Simulation summary

DFT (r2SCAN) gives CdBi₂O₆ (P321) a bulk modulus of 121 GPa.

hybrid DFT (HSE06) gives B20 RuSi a calculated band gap of 0.74 eV. When it is measured, the band gap is 0.31 eV (activated resistivity).

DFT (r2SCAN) predicts that famatinite-type In₀.₂₅Ga₀.₇₅N has a density of 6.38 g/cm³, an energy above competing phases of 37 meV/atom and a cohesive energy of 4.21 eV/atom.

DFT (r2SCAN) predicts that Pb₃Pd₅ (P2/c) has a density of 12.61 g/cm³, an energy above competing phases of 21 meV/atom, a cohesive energy of 3.90 eV/atom and a states at Fermi level of 0.50 per eV per atom.

r2SCAN+rVV10 predicts that Ir2Te3Se3 (Fdd2) has a net magnetic moment of 0.00 μB per atom.

r2SCAN+rVV10 predicts that In₄Zn₅As₄Te₅ (Cmc2₁) has a formation energy of -0.45 eV per atom.

hybrid DFT (HSE06) gives LiNaO (Pnma) a calculated band gap of 5.43 eV.

PET-MAD corrected by r2SCAN, by classical dynamics predicts that wittichenite-type Cu₃SbS₃ (element: Cu, temperature: 600, vacancies: 0) has a log tracer diffusion coefficient of Cu (or its upper limit) at 600 K in the perfect crystal of -6.20 log₁₀ of cm²/s and a log10 of Cu's ionic conductivity (or its upper limit) at 600 K in the perfect crystal, in dynamics under a potential corrected by DFT of -0.91 S/cm.